Simulation summary

* ordered V3Sn0.25Ge0.25Si0.5 in Fm-3, #202: DFT (PBE) atomic volume 13.7 Å3/atom
* TaTi3Si4 in Pmmm, #47: DFT (PBE) D(E) averaged from about 0.4 eV below to about 0.4 eV above EF 0.580 states/eV per atom
* ordered Mg0.5Zn0.5O in P3m1, #156, V_Zn⁰ defect (site 3 of 3), 48 atoms per supercell: vdW-DF-cx computed widest band gap in the vicinity of the Fermi level 2.606 eV, computed E_gap (HOMO-LUMO) 0.000 eV [observed: Mg0.5Zn0.5O (alloy, P63mc): band gap = 4.5 eV (film)]
* Sr2AlTaO6 (strontium aluminum tantalate) in C2/m, #12, Pb_Al defect, on 1 of 4 sublattice sites: DFT (PBE) (remark: doubtful: it includes the strain energy of another functional's geometry) ΔE_sub 8.92 eV
* NbP (niobium phosphide) in I4_1md, #109, (110) surface plane, 5.9 Å thick: WC work function Φ 3.86 eV
* VMnAlB2 in Amm2, (010) surface, 4.4 Å film: DFT (PBEsol) (remark: doubtful) D(E) averaged from about 0.2 eV below to about 0.2 eV above EF 1.212 states/eV per atom
* B2 BeNi, (110) surface plane, 9.1 Å thick: DFT (PBEsol) D(E) averaged from about 0.2 eV below to about 0.2 eV above EF 0.412 states/eV per atom
* ordered Al0.5Ga0.5Te0.5Se0.25S0.25 in P3m1, #156: r2SCAN+rVV10 CBM effective mass 0.38 m_0